Calculations on VAlO$_{4}$ (space group Cmcm) (lattice parameters set to ScVO$_{4}$ values) with PBEsol yield a calculated smallest direct gap of 2.837 eV. Calculations on GeO$_{2}$ (space group Pna2$_{1}$) (+0.5% uniaxial deformation along [100]) with HSE06 yield a calculated smallest direct gap of 5.777 eV, an energy relative to the unstrained cell of 0.059 meV/atom and a uniaxial stress, positive in tension of 0.232 GPa. As measured, unstrained GeO2 (rutile, P42/mnm) has a band gap of 4.68 eV. Calculations on Al$_{3}$InPSb$_{3}$ (space group R3m) with HSE06 yield a calculated smallest direct gap of 0.971 eV. Calculations on α-cristobalite SiO2 (space group P41212) with PBEsol yield a calculated smallest direct gap of 5.571 eV. Measurements on SiO2 (P42/mnm) find an optical gap of 8.75 eV (single crystal, 290 K, optical absorption threshold). Calculations on Ca$_{4}$PNBr$_{2}$ (space group P2/m) with WC yield a calculated smallest direct gap of 1.306 eV. Calculations on TlAgI$_{2}$ (space group I4/mcm) (2 GPa) with r2SCAN yield a calculated smallest direct gap of 1.707 eV. Calculations on In$_{9}$Al$_{3}$Ru$_{4}$ (space group P1) (biaxially strained by +2.4% in the (001) plane, cell otherwise fixed) with r2SCAN+D3(BJ)-ATM yield a calculated smallest direct gap of 0.705 eV. With GW (G₀W₀@HSE06), we obtain for AuGaS2 (space group I-42d) a calculated smallest direct gap of 1.130 eV. Calculations on KHTe (space group P2$_{1}$/m) with PBEsol yield a calculated smallest direct gap of 2.392 eV. With GW (G₀W₀@LDA), we obtain for fluorite-type SrCl2 (space group Fm-3m) a calculated smallest direct gap of 7.944 eV. Experiment gives SrCl2 (Fm-3m) a band gap of 7.5 eV (Cl K and L2). With HSE06, we obtain for Sn$_{2}$Cs$_{2}$Cl$_{5}$I (space group Amm2) (-2% isotropic strain within the (001) plane) a calculated smallest direct gap of 1.842 eV, an energy relative to the unstrained cell of 4.786 meV/atom and a mean in-plane stress, positive in tension of -1.042 GPa. With GW (G₀W₀@PBE), we obtain for HgNa$_{2}$O$_{2}$ (space group I4/mmm) (-1.5% uniaxial deformation along [100]) a calculated smallest direct gap of 3.434 eV.